First-principles data

monoclinic Ir6Pt (C2/m); GFN1-xTB (tight binding); volume: 15.7 Å^3/atom
triclinic C6H2B2Cl2O4 (P-1), at a pressure of 1 GPa; r²SCAN+D3(BJ); maximum first-shell bond length around boron: 1.380 Å
tetragonal Na2Se4SnZn (I-42m), at a pressure of 4 GPa; DD-RSH-CAM; calculated bandgap: 2.66 eV
orthorhombic CGaV3 (Cmcm), at a pressure of 6 GPa; r²SCAN; maximum first-shell bond length around carbon: 2.012 Å; volume strain εV: -2.878 %
monoclinic Pd5Pt3V4 (C2), (001)-plane biaxial strain: +4.5%; r²SCAN; average DOS within approximately ±0.4 eV of the Fermi level: 0.819 states/eV per atom; avg. in-plane stress (+ = tension): 8.759 GPa
rhombohedral Na4P2Zn (R-3m); HSE06; calculated direct band gap: 1.761 eV
orthorhombic AlTi6W5 (Immm); PBEsol; volume: 15.6 Å^3/atom
MgTiGa2 (P4/mmm); HSE06; elastic stiffness c13: 55.48 GPa; elastic stiffness c33: 186.1 GPa; elastic stiffness c44: 66.43 GPa; Poisson's ratio (Voigt–Reuss–Hill average): 0.204; aggregate compressional wave velocity VP: 5.853 km/s; vt (polycrystal): 3.567 km/s
monoclinic LiNaSSe3V2 (C2/m), (001)-plane biaxial strain: +1.5%; HSE06; calculated direct band gap: 0.739 eV; E_strained − E_unstrained: 3.653 meV/atom; avg. in-plane stress (+ = tension): 2.233 GPa
cubic Li3MgO (Pm-3m); HSEsol+SOC; Poisson's ratio (Voigt–Reuss–Hill average): 0.333; aggregate compressional wave velocity VP: 6.287 km/s; vt (polycrystal): 3.149 km/s; ΘD (elastic): 441.8 K
MgCdZn2O4 (Pm); MACE-MPA-0 (machine-learned potential) (remark: without LO-TO splitting); ω_max(Γ): 547 1/cm
hexagonal Mn5Ta (P-62m); HSE06 (remark: doubtful: it includes the strain energy of another functional's geometry); E_f: 0.21 eV atom⁻¹
monoclinic Al6As6GaN (Cm), under uniaxial strain of -2.4% in the [100] direction; PBEsol (remark: doubtful); mh* (harmonic average over directions): 0.381 m0
tetragonal BaBiSr (I4/mmm), keeping the SrBaSb lattice; r²SCAN; avg. NN distance rNN: 3.419 Å; Bi-site bond length averaged over the 9 nearest neighbours: 3.612 Å
orthorhombic CoCu2S4Sn (Fmm2), under uniaxial strain of -2% in the [010] direction; PBEsol; volume: 18.5 Å^3/atom [experiment: unstrained CoCu2S4Sn (I-42m): volume 19.63 Å³/atom (diffraction)]
hexagonal KLa2O4Rb (P-6m2); GW (G0W0@r²SCAN); calculated direct band gap: 5.157 eV
tetragonal CaPtRhSi2 (I-4m2); PBEsol; volume: 16.5 Å^3/atom
NbMnAl (P63/mmc), spins alternating (0001) planes; HISS; net magnetization: 0.33 μB/atom
tetragonal CuGa4InSe8 (P-42m); PET-OMAD-S (machine-learned potential); GH: 22.65 GPa; E_Hill: 57.18 GPa; elastic stiffness c11: 61.36 GPa; elastic stiffness c12: 38.81 GPa; elastic stiffness c13: 27.07 GPa; elastic stiffness c33: 55.38 GPa
cubic Fe4MnV (F-43m), keeping the VMoFe4 lattice; PET-OMat-S (machine-learned potential); aggregate compressional wave velocity VP: 5.628 km/s; vt (polycrystal): 3.129 km/s; ΘD (elastic): 452.5 K
monoclinic Ag2RbSe2Tl (C2/m); B3PW91; calculated bandgap: 1.46 eV
monoclinic AuCl3 (P2_1/c), +2.25% biaxial strain in (001), no Poisson relaxation; GW (G0W0@r²SCAN); calculated direct band gap: 3.412 eV; median optical excitation energy: 8.206 eV
tetragonal Co3Ni5 (P4/mmm); PBEsol; net magnetization: 1.02 μB/atom
trigonal MgO6Sb2 (P-31m); vdW-DF2; bulk modulus: 109 GPa
tetragonal Ag2AlTi (P4/mmm); HSE06 (remark: without LO-TO splitting); ω_max(Γ): 233 1/cm
tetragonal CrRh6Sn (P4/mmm); PBEsol; length of lattice vector a: 3.813 Å; c: 7.675 Å; ρ: 11.73 g/cm^3; avg. NN distance rNN: 2.634 Å
tetragonal CoPdSi2 (P4mm); HSE06; calculated bandgap: 0.00 eV
orthorhombic AgSe3Sn2 (Immm); r²SCAN; E_f: -0.35 eV atom⁻¹
tetragonal Br5Rb2STa (I4mm); HSE06; calculated direct band gap: 2.877 eV
monoclinic CF3GeI3 (C2/m); HSE06+D3; calculated direct band gap: 3.323 eV
Na6CdSn2 (C2/m), at 2 GPa; PET-OMat-S (machine-learned potential); volume: 26.9 Å^3/atom
hexagonal AuBa2CuP2 (P-6m2), at a pressure of 6 GPa; PBEsol+D3; volume: 21.7 Å^3/atom